Within r²SCAN, Hf4IrZn3 in Pmmm is found to have a volume per atom of 17.6 Å³ per atom.
Li3VS3Te in R3m was studied in r²SCAN, where its volume per atom equals 28.1 Å³ per atom.
As measured, unstrained SiO2 (P3121) has a volume of 12.58 Å³/atom (diffraction). SiO2 in P6322 (-0.8% uniaxial strain along [11-20]) was studied in non-SCC DFTB (tight binding), where its volume per atom equals 14.6 Å³ per atom.
Within EAM (force field), Ti2FePd9 in P4/mmm is found to have a volume per atom of 15.1 Å³ per atom.
Within GGA-PBEsol, MnFe5CoNi in Immm (+1.5% biaxial strain in the (001) plane) is found to have a volume per atom of 11.1 Å³ per atom.
TiAg6Al in Pmm2 was studied in GGA-PBEsol, where its volume per atom equals 16.3 Å³ per atom.
In the lab, CaCrF6 (R-3) shows a volume of 14.54 Å³/atom (diffraction). CaCrF6 in R-3 was studied in GGA-PBEsol, where its volume per atom equals 15.2 Å³ per atom.
Measurements on unstrained Fe2O3 (R-3c) find a volume of 10.06 Å³/atom (diffraction). Within GGA-PBEsol, post-perovskite Fe2O3 in Cmcm (-0.8% biaxial strain in the (001) plane) (remark: doubtful) is found to have a volume per atom of 8.5 Å³ per atom.
B3AlAs4 in Amm2 was studied in GGA-PBEsol, where its volume per atom equals 15.9 Å³ per atom.
Pt3NiS8 in R-3m (+0.8% biaxial strain in the (10-10) plane) was studied in rev-vdW-DF2, where its volume per atom equals 19.5 Å³ per atom.
Ba3Nb2SnO9 in P-3m1 (-1% biaxial strain in the (10-10) plane) was studied in GGA-PBEsol, where its volume per atom equals 13.6 Å³ per atom.
Within r²SCAN, Cu2InBSe4 in C2 is found to have a volume per atom of 20.6 Å³ per atom.